First-principles data

1. Zr2Mo (P-3m1): GGA-PBEsol ρλ along the c-axis 8.140 10⁻¹⁶ Ω m²
2. Cs1 H2 N1 (Cm), biaxial ε∥ = +2%, (100) plane: GGA-PBEsol lowest zone-center optical phonon frequency (negative if imaginary) 24.09 cm-1, ⟨ε∞⟩ 2.937, n∞ (orientational average) 1.714
3. Al1 Co7 (Fm3̄m): GGA-PBEsol bulk modulus 222 GPa
4. TaNO (C2/m): BLYP calculated Eg (direct) 2.495 eV [experiment: smallest direct gap = 2.59 eV (powder, optical)]
5. 1T-vanadium(IV) selenide (P3̄m1), +2% strain along the [0001] axis, no transverse cell relaxation: r2SCAN+D3(BJ) (remark: without LO-TO splitting) highest optical phonon frequency at Γ 316 cm-1
6. Fr4SeS5 (Cm): r2SCAN+D3(BJ)-ATM+SOC average volume per atom 36.1 Å^3/atom
7. Al6 Hf2 Zr1 (P6/mmm): PET-OMat-S (machine-learned potential) (remark: without LO-TO splitting) highest optical phonon frequency at Γ 414 cm-1
8. Ca2 La1 Mg3 (P4/mmm): HSE calculated bandgap 0.00 eV